DFT results

1. SrCu4Sb2 in R-3m, on the lattice of SrCu4As2: DFT-HSE06 mean density of states in a window of roughly ±0.2 eV centred on E_F 0.181 states/eV per atom
2. HgTe in F-43m, +1.2% biaxial strain in the (001) plane: PET-MAD-S 1.6+D3(BJ) (machine-learned potential) frequency of the lowest Γ-point optical mode (negative values denote imaginary frequencies) 102.4 cm⁻¹, directionally averaged lattice thermal conductivity κ_L at 300 K 1.442 W/m-K, phonon thermal conductivity perpendicular to the c-axis at 300 K 1.481 W/m-K, c-axis lattice thermal conductivity at 300 K 1.366 W/m-K, directionally averaged lattice thermal conductivity at 300 K without isotope scattering 1.447 W/m-K [lab value: HgTe (F-43m): thermal conductivity = 2 W/(m K) (298 K, undoped); unstrained HgTe (F-43m): thermal conductivity = 0.02 W/(cm K)]
3. PdAuAg in I4mm: optB88-vdW mean density of states in a window of roughly ±0.2 eV centred on E_F 0.404 states/eV per atom, ⟨v_F⟩ 7.790 10⁵ m/s, direction-averaged Drude plasma frequency 6.788 eV, basal-plane Drude plasma energy ħω_p 6.972 eV, unscreened plasma frequency along c 6.404 eV, orientation-averaged ρλ product 9.770 10⁻¹⁶ Ω m²
4. Ag2PS3 in Imm2: DFT-PBEsol mean atomic volume 20.6 Å³ per atom [lab value: Ag2PS3 (P212121): volume = 20.21 Å³/atom (diffraction)]
5. TaNO in C2/m, +2.4% biaxial strain in the (100) plane, other dimensions held: DD-r2SCANH theoretical band gap 3.32 eV [lab value: unstrained TaNO (C2/m): optical gap = 2.15 eV (roughly, at an unstated temperature)]
6. hexagonal NbV₂B₆ in P6/mmm, #191: DFT-PBEsol second-order elastic constant C33 489.1 GPa, second-order elastic constant C44 232.8 GPa, ν_H 0.184, speed of sound (longitudinal, polycrystalline) 10.27 km/s, transverse acoustic velocity v_T in polycrystalline form 6.389 km/s, Debye temperature from elastic wave velocities 1040 K
7. tetragonal NOIF₄ in I4cm, #108, at a pressure of 3 GPa: rVV10 (remark: without LO-TO splitting) highest Γ-point phonon frequency 2149 cm⁻¹
8. trigonal LaCuS₂ in P3m1, #156: MACE-MPA-0 (machine-learned potential) frequency of the lowest Γ-point optical mode (negative values denote imaginary frequencies) 54.72 cm⁻¹
9. hexagonal LaNi₂Ag₃ in P6/mmm, #191: BLYP formation energy from the elements -0.15 eV per atom
10. rhombohedral In₃Al₂P₂Sb₃ in R3m, #160: r2SCAN+D3(BJ)-ATM+SOC (remark: doubtful: it includes the strain energy of another functional's geometry) formation energy from the elements -0.27 eV per atom
11. rhombohedral MgZnIn₄O₈ in R3m, #160: r2SCAN+D3(BJ)-ATM mean atomic volume 12.5 Å³ per atom
12. hexagonal CoAl in P6/mmm, #191: SCAN magnetization M 0.64 Bohr magnetons per atom
13. BaPtSb in P-6m2: BLYP formation energy from the elements -1.06 eV per atom
14. Ga6N5P in P31m: DFT-PBEsol orientationally averaged refractive index in the long-wavelength limit 2.654
15. rhombohedral NiPtH₆ in R3̄, #148: LAK mean density of states in a window of roughly ±0.2 eV centred on E_F 0.152 states/eV per atom
16. monoclinic Sc₂Te₃ in C2/c, #15, at a pressure of 4 GPa: DFT-r2SCAN mean atomic volume 27.9 Å³ per atom [lab value: Sc2Te3 (Fddd) at ambient pressure: volume = 29.41 Å³/atom (298 K, diffraction)]